{"formula": "B3 AgCl", "case": "+3% uniaxial strain along [110], other dimensions held", "xc": "DFT (PBE)", "energy relative to the unstrained cell [meV/atom]": 2.581, "uniaxial stress, positive in tension [GPa]": 1.123}
{"formula": "Al2YLaO6", "sg": "R32", "case": "-0.5% biaxial strain in the (0001) plane", "xc": "MACE-MPA-0 (machine-learned potential)", "energy relative to the unstrained cell [meV/atom]": 0.757, "mean in-plane stress, positive in tension [GPa]": -2.257}
{"formula": "rock-salt InN", "sg": "Fm-3m", "lab value": "InN (P63mc): Debye temperature 660 K (298 K)", "xc": "DFT (PBE)", "transverse speed of sound in a polycrystal [km/s]": 3.409, "elastic Debye temperature [K]": 479.9}
{"formula": "Ca3AsP", "sg": "Pm-3m", "xc": "PET-OMAD-S (machine-learned potential)", "volume [Å³/atom]": 31}
{"formula": "HfC", "sg": "P6_3mc", "case": "-1% biaxial strain in the (0001) plane", "xc": "DFT (PBE)", "lowest optical phonon at the zone centre (negative if imaginary) [cm⁻¹]": 66.80}
{"formula": "AlPtRhFe", "sg": "Pmmm", "xc": "DFT (PBE)", "density of states within about 0.2 eV of the Fermi level [states/eV per atom]": 0.750, "mean Fermi velocity [10⁵ m/s]": 2.980, "spin polarisation near the Fermi level [%]": -67.62, "largest spin moment on one atom [μB]": 3.006}
{"formula": "TiO2", "sg": "P4_2/nmc", "lab value": "TiO2 (phase not stated): band gap 3.2 eV (bulk)", "xc": "HSE06 hybrid DFT", "theoretical band gap [eV]": 4.0}
{"formula": "GaAu2Gd2P", "sg": "P-6m2", "xc": "DFT (PBEsol)", "lattice constant a [Å]": 4.315, "lattice constant c [Å]": 7.635, "density [g/cm³]": 10.91, "mean distance to the nearest neighbour [Å]": 2.701, "shortest distance from Ga to its first shell of neighbours [Å]": 2.491, "longest distance from Ga to its first shell of neighbours [Å]": 2.491}
{"formula": "α-IrNa2O3", "case": "+2.4% uniaxial strain along [010], other dimensions held", "lab value": "unstrained IrNa2O3 (monoclinic layered honeycomb, C2/m): band gap 0.34 eV (single crystal, 130 K, angle-integrated photoemission with in-situ potassium deposition)", "xc": "DFT (PBEsol)", "theoretical band gap [eV]": 0.0}
{"formula": "LaCd4Ca", "sg": "F-43m", "xc": "DFT (PBEsol)", "density [g/cm³]": 7.061, "mean distance to the nearest neighbour [Å]": 3.134, "lattice constant a [Å]": 8.394, "mean distance from the Ca site to its 16 nearest neighbours [Å]": 3.519}
{"formula": "Mo", "sg": "Im-3m", "xc": "vdW-DF-cx", "density of states within about 0.2 eV of the Fermi level [states/eV per atom]": 0.626, "mean Fermi velocity [10⁵ m/s]": 7.934}
{"formula": "HfV2ZrSi4", "sg": "Pmm2", "case": "at 4 GPa", "xc": "WC", "volume [Å³/atom]": 15}